DFT results

## alpha-vanadium(V) oxide(010) surface, 5.8 Å film
PBEsol results
ionisation energy: 6.6 eV

## 2H-gallium phosphide(11-20) surface, 7.6 Å film
PBE results
ionisation energy: 5.6 eV
experiment: GaP (F-43m): ionisation energy 5.86 eV

## Al2 Ga3 In1 Sb6(10-10) surface (No. 157), 19.7 Å film
PBEsol results
ionisation energy: 4.6 eV

## S1 Te1 W1 (No. 160), two-dimensional crystal, 2 layers
LDA results
remark: doubtful
ionisation energy: 3.4 eV

## Cd3 Hg1 S2 Se2(010) surface (No. 8), 8.6 Å film
PBE+D3 results
ionisation energy: 5.8 eV

## orthorhombic magnesium silicon nitride(010) surface, 16.2 Å film
HSE06@PBE results
ionisation energy: 6.4 eV

## Al1 B1 N1 P1(11-20) surface (No. 156), 9.5 Å film
PBEsol results
ionisation energy: 5.1 eV

## Al1 In2 Sb3(100) surface (No. 119), 9.1 Å film
WC results
ionisation energy: 4.5 eV

## Ca1 O4 Sr1(100) surface (No. 97), 9.7 Å film
PBE0@PBE results
ionisation energy: 5.5 eV

## Ga1 P1 Ru2(100) surface (No. 4), 4.7 Å film
PBEsol results
ionisation energy: 4.7 eV

## SnSSe (C2/m), sheet, 3 layers
LDA results
ionisation energy: 6.4 eV

## Cd1 In1 O4 Sc1(11-20) surface (No. 160), 3.4 Å film
PBE0 results
ionisation energy: 7.3 eV

## β-Sn3N4 (P63/m), (0001) surface, 5.2 Å film
r2SCAN results
ionisation energy: 5.8 eV
experiment: Sn3N4 (Fd-3m): ionisation energy 5.9 eV (film)

## rutile germania(001) surface (No. 136), 5.8 Å film
PBE0@PBE results
ionisation energy: 10.0 eV

## S3 Sb4 Se3 (No. 10), two-dimensional crystal, 2 layers
PBEsol+D3(BJ) results
ionisation energy: 5.4 eV

## 4H diamond (carbon), (0001) face, 8.3 Å film, hydrogen-capped
PW91 results
ionisation energy: 3.6 eV

## K2PtC2, (11-20) film, about 10 Å thick (on the ordered crystal's own axes)
LDA results
ionisation energy: 2.6 eV

## As3 Bi2 Br3 Sb2 (No. 8), two-dimensional crystal, 1 layer
LDA results
remark: doubtful
ionisation energy: 5.6 eV

## wurtzite SiGe(11-20) surface, 5.9 Å film, hydrogen-capped
PBE results
ionisation energy: 5.1 eV

## bismuth triiodide, two-dimensional crystal
SCAN results
ionisation energy: 6.7 eV

## zinc-blende silicon carbide(110) surface, 10.8 Å film, hydrogen-capped
PBE+D3(BJ) results
ionisation energy: 5.1 eV

## Mg1 Te3 Zn2, (100)-oriented film, about 11 Å thick ({110} on the underlying cubic axes)
LDA results
ionisation energy: 5.5 eV

## Pb3 S1 Se1 Te1(11-20) surface (No. 156), 8.6 Å film
HSE06@PBE results
ionisation energy: 5.0 eV

## baddeleyite titanium dioxide(001) surface, 7.4 Å film
LDA+U results
remark: doubtful: the cells may differ in a second way, such as a distortion that only some of them made, so their differences needn't come from the stated change
ionisation energy: 7.8 eV
experiment: TiO2 (P42/mnm): ionisation energy 7.36 eV (single crystal, (001) face, photoelectron spectroscopy)